DFT-HSE06 predicts that a neutral Re vacancy in LiLa2ReO6 (P21/c) (40-atom cell, from the pure elements) (remark: doubtful: it includes the strain energy of another functional's geometry) has an energy of formation of 3.9 eV.
DFT-PBEsol gives the Pd_Cu defect (site 3 of 3) in Cu2C3S3 (P-1) (1 out of 8) a unit-cell parameter a of 3.952 angstrom, a lattice parameter b of 8.349 angstrom, a lattice parameter c of 8.270 angstrom and a ΔV/V (per-atom volumes) of 4.800 %.
r2SCAN+rVV10 predicts that Pd9Cu2Bi (P4/mmm) has a density of states N(E) averaged over approximately EF ± 0.4 eV of 0.788 states/eV per atom.
DFT-r2SCAN predicts that PrPd2Si2 (I4/mmm) (remark: not the ground state) has a density of states N(E) averaged over approximately EF ± 0.4 eV of 1.165 states/eV per atom, a degree of spin polarisation around EF of 50.13 % and a maximum local spin moment of 2.010 Bohr magnetons.
DFT-HSE06 gives MnNi5(010) surface (Cmmm) (15.7 Å slab) a magnetic moment per atom of 1.3 μ_B/atom.
WC gives BaAuGa2(001) surface (Cmcm) (14.4 Å slab) (remark: doubtful: it includes the strain energy of another functional's geometry) a surface energy of 0.9 J/m².
r2SCAN+rVV10 predicts that MgCoF5 (C2/c) (remark: not the ground state) has a maximum local spin moment of 3.186 Bohr magnetons.
DFT-HSE06 predicts that the Sc_Y⁰ defect in LaYSc2O6 (Pmn21) (supercell of 40 atoms) has a mean outward relaxation of the nearest neighbours around the defect of -0.098 angstrom and a largest atomic shift in the host crystal of 0.171 angstrom.
DFT-PBEsol gives AgAl(001) surface (Fd-3m) (8.0 Å slab) a density of states N(E) averaged over approximately EF ± 0.2 eV of 0.454 states/eV per atom.
MS-PBEl predicts that the Zn_In defect in Sc3PtAu2In3 (P31m) (1 out of 9) (remark: doubtful: it includes the strain energy of another functional's geometry) has an energy of substitution of 0.4 eV.
DFT-r2SCAN predicts that a thin (001)-oriented layer of Ti5O2 (≈8 Å thick, Ti → Hf substitution at the outermost Ti sites) has a workfunction of 3.0 eV.
HSE12s predicts that V2CGe(11-20) surface (R3m) (8.8 Å slab) has a workfunction of 3.9 eV.
DFT-HSE06 predicts that the (001) surface of IrCo4 (I4/mmm) (8.5 Å film) (remark: doubtful) has a workfunction of 4.0 eV.
DFT-HSE06 predicts that the V_O⁰ defect in Ba4Cu3O6Se (Im-3m) (supercell of 28 atoms) has a density of states N(E) averaged over approximately EF ± 0.4 eV of 0.176 states/eV per atom.
DFT-r2SCAN gives Hf2NiCu3Al2 (P3m1) a density of states N(E) averaged over approximately EF ± 0.2 eV of 0.370 states/eV per atom.
MGGAC predicts that the Fe_Mn defect in H4MnPO5F (P-1) (1 out of 4) has a net spin magnetic moment per cell of 18.92 Bohr magnetons and a maximum local spin moment of 4.629 Bohr magnetons.
DFT-r2SCAN predicts that Hg2Zn8S2Te5Se3 (C2) has an atomic volume of 26 Å³/atom.
DFT-PBEsol predicts that the Ga_i⁰ defect in Mg3Y3CuZnGa (P3) (27-atom supercell, elemental reference states) has an energy of formation of 0.3 eV.
DFT-HSE06 gives Pt3PdCoNiSi6 (Pm) a density of states N(E) averaged over approximately EF ± 0.4 eV of 0.109 states/eV per atom.
DFT-HSE06 predicts that Bi3AsTe3(010) surface (P21/m) (8.6 Å slab) (remark: doubtful: it includes the strain energy of another functional's geometry) has a surface energy of 0.2 J/m².
DFT-r2SCAN predicts that PdF2 (Pa-3) has a unit-cell parameter a of 5.290 angstrom. As measured, it has a = 5.329 Å (diffraction).
DFT-PBEsol predicts that Pd8AuZn2 (C2/m) has an atomic volume of 14 Å³/atom.
r2SCAN+SOC predicts that Nb3N (Pnma) has an atomic volume of 15 Å³/atom.
r2SCAN+SOC predicts that MoCu (P4/mmm) has a heat of formation of 0.3 eV/atom.